Simulation summary

| crystal | space group | case | measured | functional | remark | result |
|---|---|---|---|---|---|---|
| D023 ZrAl3 | I4/mmm | - | volume 17.26 Å³/atom (diffraction) | EAM (force field) | - | average volume per atom 18.5 Å3/atom |
| L10 PdFe | P4/mmm | antiferromagnetic order between adjacent (100) planes | PdFe (disordered fcc, Fm-3m): saturation moment per atom 1.5 μB (298 K, atomically disordered) | DFT (PBE) | - | net magnetization 0.00 μB per atom |
| TaOS | Cmmm | P = 6 GPa | - | DFT (PBE) | - | average volume per atom 15.1 Å3/atom |
| Cd3In | R-3m | - | - | DFT-LDA | - | mean density of states in a window of roughly ±0.2 eV centred on E_F 0.373 states/eV per atom; mean Fermi speed 10.01 10⁵ m/s |
| L12 TiPt3 | Pm-3m | +1% biaxial strain in the (110) plane | - | WC | doubtful: the k-mesh, or the interpolation on it, may be too coarse | mean density of states in a window of roughly ±0.2 eV centred on E_F 0.365 states/eV per atom |
| MgCu5O6 | P3m1 | - | - | DFT (PBE) | - | cell parameter a 3.205 Å; length of lattice vector c 15.89 Å; crystal density 5.146 g/cm3; average nearest-neighbour interatomic distance 1.955 Å |
| ordered Hf0.5Ti0.5MoC2 | C2/m | - | - | vdW-DF2 | - | mean density of states in a window of roughly ±0.2 eV centred on E_F 0.341 states/eV per atom |
| TaWC | P3m1 | fixed TaNbC cell | - | DFT (r2SCAN) | - | mean density of states in a window of roughly ±0.2 eV centred on E_F 0.359 states/eV per atom; mean Fermi speed 6.520 10⁵ m/s |
| VO2 | I4_1/amd | - | - | DFT (r2SCAN) | doubtful: it includes the strain energy of another functional's geometry | E − E(C2/m) 52.96 meV atom⁻¹ |
| Ta2NbMoCo8 | P3m1 | under uniaxial strain of +1.6% in the [0001] direction | - | DFT (PBE) | - | computed electronic band gap 0.00 eV |
| Pr2O3 | P6/mmm | - | - | DFT-LDA | doubtful: it includes the strain energy of another functional's geometry | E − E(P-3m1) 254.9 meV atom⁻¹ |
| KLaSiS4 | P21/m | - | - | DFT (r2SCAN) | - | d_min(Si–first shell) 2.098 Å; d_max from Si to its first coordination shell 2.134 Å |
| Hf5NbN6 | C2/m | - | - | DFT (r2SCAN) | - | mean density of states in a window of roughly ±0.4 eV centred on E_F 0.269 states/eV per atom |
| PbI2 | Cmce | - | PbI2 (P-3m1): band gap 2.32 eV (298 K, direct) | PBE0@PBE | - | computed electronic band gap 3.59 eV |
| Y2Ru3Ni | R-3m | +1% biaxial strain in the (11-20) plane | - | DFT (PBEsol) | - | average volume per atom 16.7 Å3/atom |
| BiRu2AsO6 | R3 | biaxially strained by -1% in the (0001) plane | - | DFT (PBEsol) | - | strain-induced change in total energy 2.432 meV atom⁻¹; mean biaxial stress (tension positive) -3.215 GPa |